{"formula": "NiCaSi2O6 clinopyroxene", "experimental value": "volume = 10.88 Å³/atom (diffraction)", "xc": "DFT (PBE)", "volume [Å³ per atom]": 11.3}
{"formula": "hexagonal TaSiC2", "sg": "P63mc", "xc": "PET-OMat-S (machine-learned potential)", "volume [Å³ per atom]": 12.4}
{"formula": "rhombohedral bismuth ruthenium oxide (BiRuO3)", "sg": "R3c", "case": "uniaxial strain ε = -1.2% along [0001]", "xc": "MACE-MPA-0 (machine-learned potential)", "volume [Å³ per atom]": 12.7}
{"formula": "orthorhombic K-Eu-In compound K2EuIn7", "sg": "Cmcm", "xc": "PBE+U", "volume [Å³ per atom]": 31.2}
{"formula": "Ge2Si3C5", "sg": "P3m1", "case": "-1.5% biaxial strain in the (0001) plane", "xc": "DFT (PBE)", "volume [Å³ per atom]": 10.9}
{"formula": "cubic Co3O4 (tricobalt tetraoxide)", "sg": "Fd-3m", "experimental value": "volume = 9.37 Å³/atom (diffraction)", "xc": "DFT (PBE)", "volume [Å³ per atom]": 9.5}
{"formula": "Sc2InAlN4", "sg": "P4/mmm", "xc": "PET-OMat-S+D3(BJ) (machine-learned potential)", "volume [Å³ per atom]": 11.0}
{"formula": "rock-salt magnesium telluride", "experimental value": "MgTe (P63mc): volume = 32.42 Å³/atom (diffraction)", "xc": "PET-MAD-S 1.6 (machine-learned potential)", "volume [Å³ per atom]": 26.4}
{"formula": "cubic perovskite BFO", "experimental value": "BiFeO3 (R3c): volume = 12.48 Å³/atom (diffraction)", "xc": "PET-OMat-S (machine-learned potential)", "volume [Å³ per atom]": 12.2}
{"formula": "Ta3Si5", "sg": "P4/mmm", "case": "at 5 GPa", "xc": "r2SCAN meta-GGA", "volume [Å³ per atom]": 14.5}
{"formula": "tetragonal lead titanium tantalum oxide (Pb2TiTaO6)", "sg": "P4/mmm", "xc": "DFT (PBE)", "volume [Å³ per atom]": 13.2}
{"formula": "monoclinic molybdenum rhenium selenide (MoReSe4)", "sg": "Cm", "xc": "DFT-LDA", "volume [Å³ per atom]": 19.6}